Rh3P3ICl5 in P31m by DFT (LDA) -> volume per atom 20.0 Å3/atom
Cd3ZnS4 in R3m by DFT-PBEsol -> volume per atom 23.3 Å3/atom
RbAg3Te2 in P-3m1 by DFT-r2SCAN -> volume per atom 36.6 Å3/atom; vs measured: RbAg3Te2 (C2/m): volume 28.47 Å³/atom (diffraction)
TiAgF6 in P-1 by DFT-PBEsol -> volume per atom 14.6 Å3/atom; vs measured: volume 14.10 Å³/atom (diffraction)
Cs2H2SeS in Pm by AM05 -> volume per atom 33.3 Å3/atom
W3NbSi2C6 in P3m1 by DFT-HSE06 -> volume per atom 12.0 Å3/atom
Zn2SSe in P3m1, +1% biaxial strain in the (0001) plane by OFR2 -> volume per atom 21.1 Å3/atom
ZrSn2S4Se2 in P3m1 by HSE06+D3(BJ) -> volume per atom 22.5 Å3/atom
CaYAgS3 in C2/m by SevenNet-l3i5 (machine-learned potential) -> volume per atom 22.3 Å3/atom
Cd3Sc3P3SeS2 in Cm by DFT (LDA) -> volume per atom 24.9 Å3/atom
PtNi2 in Cmcm by WC -> volume per atom 12.1 Å3/atom
Sc3AlO in Pm-3m by DFT-PBEsol -> volume per atom 16.4 Å3/atom
Ca2SnTe2Se in C2/m by DFT-HSE06 -> volume per atom 30.8 Å3/atom
GaAlSb2 in I-42d by DFT (LDA) -> volume per atom 28.0 Å3/atom
SnPt3S8 in C2/m by rVV10 -> volume per atom 20.3 Å3/atom
WPdNi4 in F-43m by r2SCAN+rVV10 -> volume per atom 11.7 Å3/atom